DFT results

- alpha-quartz silica: BKS (force field) V/N 12.7 Å^3/atom; vs expt.: volume = 12.58 Å³/atom (diffraction)